Calculated properties

* VGa (Cmcm), -1.5% isotropic strain within the (001) plane: LDA volume per atom 13.2 Å^3/atom
* IrCuAl2 (Fm-3m): GGA-PBEsol volume per atom 13.3 Å^3/atom
* Mo2CuNi (Pmm2): r²SCAN volume per atom 13.2 Å^3/atom
* Pd3Sn (Pmmn): MS-B86bl volume per atom 15.9 Å^3/atom [observed: Pd3Sn (Pm-3m): volume 15.61 Å³/atom (diffraction)]